Calculated properties

1. GaCd2AgTe4 (Cm, monoclinic): DFT-HSE06 calculated VBM–CBM gap 0.4 eV
2. beta-TaON (P21/c, monoclinic): DFT-HSE06 calculated VBM–CBM gap 3.1 eV; vs experimental value: band gap 2.4 eV (powder, diffuse reflectance)
3. MgCaBaP2 (Cmc21, orthorhombic): r2SCAN+rVV10 calculated VBM–CBM gap 1.4 eV
4. CdAg2SiSe3S (Pmn21, orthorhombic): DFT-r2SCAN calculated VBM–CBM gap 1.1 eV
5. Be2(BO3)F (R-3c): DFT-HSE06 calculated VBM–CBM gap 8.2 eV
6. Ni2Co3Y (P6/mmm, hexagonal): DFT-r2SCAN calculated VBM–CBM gap 0.0 eV
7. InSb3Se6 (P21/m, monoclinic): DFT-HSE06 calculated VBM–CBM gap 0.7 eV
8. IrSbS (Pca21): DFT-r2SCAN calculated VBM–CBM gap 1.3 eV
9. Tb2Se3 (Pnma, orthorhombic): DFT-HSE06 (remark: 4f levels left out) calculated VBM–CBM gap 1.0 eV
10. WMg3O6 (P21/c, monoclinic): DFT-HSE06 calculated VBM–CBM gap 4.7 eV
11. AsTeSe4 (C2/m, monoclinic): r2SCAN+D4 calculated VBM–CBM gap 0.0 eV
12. Cu2CaSiSe4 (I-42m, tetragonal): DFT-HSE06 calculated VBM–CBM gap 2.3 eV